DFT (r2SCAN) run on CuGeNbO5 (P3, no. 143), spin polarisation off finished: average volume per atom = 11.4 A^3/atom
DFT (r2SCAN) run on Cr4Co11H15 (I4/m, no. 87) finished: average volume per atom = 6.6 A^3/atom
DFT (r2SCAN) run on Sr2AlIrS5 (P2/c) finished: average volume per atom = 24.1 A^3/atom
r2SCAN+rVV10 run on Ag2Cu2O2(SeO3) (P-1, no. 2) finished: average volume per atom = 12.9 A^3/atom
r2SCAN+U+rVV10 run on Ni2O(OH)2 (R-3m, no. 166) finished: average volume per atom = 7.9 A^3/atom
r2SCAN+rVV10 run on IrO3 (Cmcm, no. 63) finished: average volume per atom = 11.8 A^3/atom
r2SCAN+U run on CuCo3O4 (C2/m, no. 12) finished: average volume per atom = 9.7 A^3/atom
DFT (r2SCAN) run on Ba6Si (P21/c, no. 14) finished: average volume per atom = 55.5 A^3/atom
DFT (r2SCAN) run on Cs3HSe2O8 (C2/m, no. 12) finished: average volume per atom = 19.5 A^3/atom; vs measured: Cs3HSe2O8 (P21/m): volume = 18.91 Å³/atom (diffraction)
DFT (r2SCAN) run on RuCu3Si3 (R3) finished: average volume per atom = 13.3 A^3/atom
r2SCAN+rVV10 run on P2Se5 (P-1, no. 2), spin polarisation off finished: average volume per atom = 27.1 A^3/atom; vs measured: P2Se5 (P21/c): volume = 26.97 Å³/atom (295 K, diffraction)
DFT (r2SCAN) run on MgFeCu2 (P1, no. 1) finished: average volume per atom = 13.5 A^3/atom
r2SCAN+U+rVV10 run on MgCrC2O6 (C2/m) finished: average volume per atom = 11.2 A^3/atom
DFT (r2SCAN) run on TaSi (Pnma, no. 62) finished: average volume per atom = 16.1 A^3/atom
DFT (r2SCAN) run on CaTi2Te5 (Cm, no. 8) finished: average volume per atom = 31.0 A^3/atom
DFT (r2SCAN) run on Ca3RhBi3 (Cmce, no. 64) finished: average volume per atom = 30.5 A^3/atom
r2SCAN+rVV10 run on As9F (R3, no. 146) finished: average volume per atom = 30.1 A^3/atom
DFT (r2SCAN) run on Mn22GaB6 (Fm-3m, no. 225) finished: average volume per atom = 11.1 A^3/atom
r2SCAN+rVV10 run on CsFeSe2 (C2/c) finished: average volume per atom = 31.8 A^3/atom
r2SCAN+rVV10 run on MnFeSe2I (I-42d, no. 122) finished: average volume per atom = 27.2 A^3/atom
r2SCAN+rVV10 run on Fe5AsN4 (P1) finished: average volume per atom = 11.7 A^3/atom
r2SCAN+U run on rh-In2O3, spin polarisation off finished: average volume per atom = 12.8 A^3/atom; vs measured: In2O3 (R-3c): volume = 12.61 Å³/atom (diffraction)
r2SCAN+rVV10 run on Ru2Si2O9 (P1, no. 1) finished: average volume per atom = 12.0 A^3/atom
r2SCAN+rVV10 run on YNiTiS5 (Pbam, no. 55) finished: average volume per atom = 19.0 A^3/atom